Computed values

Calculations on KLaI4 in P4/mmm with HSE06 yield a mean atomic volume of 44 Å3/atom.

Calculations on CdZn3SSe3 in Cm with r2SCAN yield a mean atomic volume of 23 Å3/atom.

With r2SCAN, we obtain for Ga2BiSb in P-4m2 (17% unlike-species pairs, P-4m2 ordering) a mean atomic volume of 30 Å3/atom.

With r2SCAN, we obtain for ScAl6BAs8 in P3m1 a mean atomic volume of 22 Å3/atom.

Calculations on Ir2AgZn5 in I4/mmm with PBEsol yield a mean atomic volume of 14 Å3/atom.

Calculations on Sc3CoZn2 in P4/mmm with LDA yield a mean atomic volume of 16 Å3/atom.

With r2SCAN, we obtain for Pb2Sn4ZnCdTe8 in Fmmm a mean atomic volume of 31 Å3/atom.

Calculations on NbW3S3Se5 in P3m1 ((0001) biaxial strain, ε = +2%) with rev-vdW-DF2 yield a mean atomic volume of 20 Å3/atom.

With GAM, we obtain for velikite (Cu2HgSnS4) a mean atomic volume of 23 Å3/atom.

Calculations on Ba2Nb5O9 in P4/mmm ((100) biaxial strain, ε = +0.75%) with SevenNet-l3i5 (machine-learned potential) yield a mean atomic volume of 14 Å3/atom. Experiment gives unstrained Ba2Nb5O9 (P4/mmm) a volume of 13.29 Å³/atom (diffraction).

With rev-vdW-DF2, we obtain for Bi2S2ICl in P3m1 a mean atomic volume of 30 Å3/atom.

Calculations on Co2PtNi in Amm2 with EAM (force field) yield a mean atomic volume of 12 Å3/atom.

With LDA, we obtain for Sr3Ta2TiO9 in P-3m1 ([11-20] axis strained uniaxially by -0.8%) a mean atomic volume of 12 Å3/atom.

With PBEsol, we obtain for InGaB2P4 in C2 (C2 configuration) a mean atomic volume of 16 Å3/atom.

Calculations on Ti3RhCo4Ir4 in P2/m with PBEsol yield a mean atomic volume of 13 Å3/atom.

With HSE06, we obtain for Sc3PbO in Pm-3m a mean atomic volume of 18 Å3/atom.